DFT results

Calculations on NaMgMoF6 (P-31c) with r2SCAN+U yield a volume of 12 Å³/atom.
With r2SCAN, we obtain for CrO2H (R-3m) a volume of 8 Å³/atom. As measured, CrO2H (Pmn21) has a volume of 7.82 Å³/atom (diffraction).
With r2SCAN+rVV10, we obtain for LuBiSe3 (Fddd, #70) a volume of 29 Å³/atom.
With PBE, we obtain for HfNiAl (P-62m, #189) a volume of 16 Å³/atom.
Calculations on CoO2 (R-3m) with r2SCAN+U+rVV10 yield a volume of 10 Å³/atom. In the lab, CoO2 (Cm) shows a volume of 10.12 Å³/atom (diffraction).
Calculations on cesium nitrite (CsNO2) (Amm2, #38) with r2SCAN+rVV10 yield a volume of 20 Å³/atom.
With r2SCAN, we obtain for Fe3AlO6 (R-3, #148) a volume of 10 Å³/atom.
With PBE, we obtain for UVN3 (Pnma, #62) a volume of 11 Å³/atom.